1. ordered Sn0.25Ge0.75C (R-3m): GFN1-xTB (tight binding) atomic volume 13.4 Å³ per atom
2. Si (elemental silicon) (Ia-3): DFT (LDA) atomic volume 17.8 Å³ per atom; vs experiment: volume = 18.26 Å³/atom (diffraction)
3. TiSiO4 (Cmmm), +2% uniaxial strain along [001]: DFT (LDA) atomic volume 8.9 Å³ per atom
4. VCr5C4 (P-3m1): PET-OMat-S (machine-learned potential) atomic volume 9.8 Å³ per atom
5. NiPtCoFe (Pmmm), under biaxial strain of +1.6% in the (010) plane: EAM (force field) atomic volume 11.8 Å³ per atom
6. TiO2 (Fd-3m), at 1.5 GPa: Buckingham (force field) atomic volume 25.0 Å³ per atom; vs experiment: TiO2 (P42/mnm) at ambient pressure: volume = 10.41 Å³/atom (diffraction)
7. Si3GeN4SeO (P1), P1 ordered phase, 46% dissimilar pairs: MACE-MPA-0 (machine-learned potential) atomic volume 13.5 Å³ per atom
8. ordered SnS1.75Se0.25 (R3m): PET-OMat-S (machine-learned potential) atomic volume 24.7 Å³ per atom
9. W2MnNaO8 (P2/c): PBE+U atomic volume 12.4 Å³ per atom
10. Pt3Co5Ni2 (P3m1): PET-OMat-S (machine-learned potential) atomic volume 12.6 Å³ per atom
11. NaYGe2O6 (P4/mmm): DFT-PBEsol atomic volume 10.5 Å³ per atom
12. GaIn2P2As (Cm): AM05 atomic volume 25.0 Å³ per atom
13. RuPbO3 (Imma): DFT-PBE atomic volume 12.6 Å³ per atom
14. SnPF (P-6m2): DFT-PBEsol atomic volume 16.0 Å³ per atom
15. A15 Zr3Au (Pm-3n): DFT-PBE atomic volume 21.0 Å³ per atom; vs experiment: volume = 20.64 Å³/atom (diffraction)
16. GeSi11 (Cm): GFN1-xTB (tight binding) atomic volume 22.2 Å³ per atom